Formula & Space group & System & Theory & Remark & Volume [Å³/atom] & expt. \\
\hline
AlNiRuTi & #99 & - & PET-OMat-S (machine-learned potential) & - & 13.6 & - \\
Ga2NP & R3m & at 9 GPa & PET-MAD-S 1.6 (machine-learned potential) & - & 14.6 & - \\
RbKCo2F8 & Pmmn & - & PBE+U & - & 15.3 & - \\
KGeAsCl$_{2}$ & #187 & - & MACE-MPA-0 (machine-learned potential) & - & 30.4 & - \\
Hf2NiCu & Amm2 & - & WC & - & 16.0 & - \\
MgCr4S8 & R3m & +4.5% uniaxial strain along [11-20] & PBE & - & 18.6 & - \\
TiW5N6 & C2/m & - & PBEsol & - & 10.4 & - \\
cubic RuSrO$_{3}$ & - & - & PBEsol & not the ground state & 12.0 & RuSrO3 (Pnma): volume = 12.08 Å³/atom (diffraction) \\
RuIrCo & P3m1 & at 3 GPa & PBEsol & - & 12.6 & - \\
MoIrO$_{5}$ & #38 & - & SevenNet-0 (machine-learned potential) & - & 13.7 & - \\
InAgTe$_{2}$ & #115 & - & PBE+D3(BJ) & - & 33.4 & InAgTe2 (I-42d): volume = 33.02 Å³/atom (diffraction) \\
SnSi$_{3}$C$_{4}$ & #215 & uniaxially strained by -2.4% along [111] & MACE-MPA-0 (machine-learned potential) & - & 11.6 & - \\